vdW-DF2 predicts that monoclinic In2BAlN4 (space group Cm, #8) (remark: doubtful: it includes the strain energy of another functional's geometry) has a formation enthalpy of -0.4 eV per atom.
r2SCAN meta-GGA predicts that tetragonal ordered W0.875Mo0.125 (space group P-4m2, #115) (+2% [110] uniaxial strain) (remark: doubtful) has a N(E) within ~0.2 eV of E_F of 0.346 states/eV per atom.
PET-OMAD-S (machine-learned potential) predicts that tetragonal Al2MgS2Se2 (space group I4_1md, #109) ((001) in-plane biaxial strain of +1.2%) has a volume per atom of 20 A^3/atom.
DFT (PBE) gives zinc-blende ZnS (external pressure of 4 GPa) a volume per atom of 19 A^3/atom. Experimentally, ZnS (F-43m) at ambient pressure has a volume of 19.84 Å³/atom (diffraction).
r²SCAN+rVV10 predicts that Si3Ge3N8 (space group Cc) has a calculated lowest direct band-gap energy E_dir of 4.153 eV.
SCAN predicts that hexagonal MoTaSe2Te2 (space group P-6m2, #187) has a N(E) within ~0.2 eV of E_F of 0.777 states/eV per atom.
DFT (PBEsol) predicts that monoclinic Ni3PtGeSi3 (space group Pm, #6) ((010) in-plane biaxial strain of -1.2%) has a first-shell Ge bond distance (max.) of 2.563 angstrom and an out-of-plane strain ε_⊥ for the (010) orientation of 1.428 %.
HSE06@PBE gives švenekite (CaH4As2O8) a calculated energy band gap of 5.7 eV.